HgTl (Pm-3m): theory against experiment

Volume: measured: 25.64 Å³/atom (diffraction) | calculated: DFT-r2SCAN 28.16 Å³/atom; DFT (LDA) 24.93 Å³/atom; DFT-PBEsol 26.32 Å³/atom; r2SCAN+SOC 27.46 Å³/atom; PET-OMat-S (machine-learned potential) 29.25 Å³/atom; vdW-DF 31.2 Å³/atom; PET-OMAD-S (machine-learned potential) 26.52 Å³/atom; SG4 26.22 Å³/atom
Lattice constant a: measured: 3.715 Å (diffraction) | calculated: DFT-r2SCAN 3.83 Å; DFT-PBEsol 3.751 Å